Simulation summary

TM run on Ba₂CoGa (space group R3m), on the lattice of Ba2PtGa finished: calculated band gap = 0.00 eV
r2SCAN+rVV10 run on TaVIr₂O₈ (space group Immm), +1% biaxial strain in the (001) plane, other dimensions held finished: calculated band gap = 0.00 eV
vdW-DF-cx run on MgCu₂Ga (space group P4/mmm) finished: calculated band gap = 0.00 eV
r2SCAN run on LiCa₂BiO (space group P4/mmm) finished: calculated band gap = 0.66 eV
HISS run on Fe2Co2Al (space group R-3m) finished: calculated band gap = 0.00 eV
HSE06 run on CsLiHgF₆ (space group P3m1) finished: calculated band gap = 0.00 eV
r2SCAN run on PNO (space group P32) finished: calculated band gap = 6.19 eV
HSE06 run on Ag₂CdGeSe₂S₂ (space group C2) finished: calculated band gap = 1.28 eV
mBEEF run on CaNa₂S₂ (space group P3̄m1) finished: calculated band gap = 4.22 eV
PBE0 run on BaCa₂SeO₆ (space group R3̄), -1% biaxial strain in the (0001) plane finished: calculated band gap = 5.50 eV
HSE06 run on AgHg₂InSe₂S₂ (space group Cm) finished: calculated band gap = 0.38 eV
HSE06 run on scheelite-type CaMoO₄, +1% biaxial strain in the (110) plane finished: calculated band gap = 5.05 eV [measured: unstrained CaMoO4 (tetragonal scheelite, I41/a): band gap = 4.5 eV (single crystal, optical absorption)]
PBEsol run on Cs2Li2SeTe (space group P4mm) finished: calculated band gap = 2.28 eV
HSE06 run on Al3P2As (space group P-4m2), at 4 GPa finished: calculated band gap = 2.04 eV
PBE0 run on CaF2-type CrO₂ finished: calculated band gap = 2.15 eV
TASK run on TiPdPb (space group F4̄3m) finished: calculated band gap = 0.50 eV
HSE06 run on LaPdGe₂Si (space group I4mm), +1% biaxial strain in the (100) plane finished: calculated band gap = 0.00 eV
HSE03+SOC run on TiW₂N₃ (space group R32) finished: calculated band gap = 0.00 eV
HSE06 run on MgCdSnSeS₂ (space group Cm) finished: calculated band gap = 0.97 eV
HSE06 run on Hf₂W (space group I4/mmm) finished: calculated band gap = 0.00 eV
HSE06 run on TiN (space group P63/mmc) finished: calculated band gap = 0.00 eV [measured: TiN (phase not stated): band gap = 0 eV (metallic, no gap)]
HSE06 run on Ti₂NbAl₉ (space group Fmmm) finished: calculated band gap = 0.00 eV
HSE06 run on Cs₂CdSnBr₆ (space group Fm3̄m), on the lattice of Cs2CdSnCl6 finished: calculated band gap = 1.53 eV
HSE06+D3(BJ) run on 4H-SnS₂ finished: calculated band gap = 2.18 eV [measured: band gap = 2.22 eV (4-layer polytype, optical absorption)]
PBEsol+DMFT run on LiNbO₂ (space group P6₃/mmc), +1% uniaxial strain along [11-20] finished: calculated band gap = 1.73 eV
HSEsol run on Hf₂TiS₃Se₃ (space group R3) finished: calculated band gap = 0.89 eV
r2SCAN run on CaBiO3 (space group R3) finished: calculated band gap = 2.26 eV
LDA run on Mg₂CuN₂ (space group C2/m) finished: calculated band gap = 0.28 eV
vdW-DF-cx run on SiC (space group Imm2), at 16 GPa (remark: doubtful: the gap is so narrow that the bands may be crossed or inverted) finished: calculated band gap = 0.10 eV [measured: SiC (6H, P63mc) at ambient pressure: band gap = 2.86 eV (298 K, indirect)]
HSE06+D3(BJ) run on Al₂TeSeAt₂ (space group P1̄) finished: calculated band gap = 1.94 eV
r2SCAN run on Hf₂Ti₂Al₃ (space group P6/mmm) finished: calculated band gap = 0.00 eV
HSE06 run on SrGa₂O₄ (space group C2) finished: calculated band gap = 4.70 eV [measured: SrGa2O4 (phase not stated): optical gap = 4.7 eV (optical absorption)]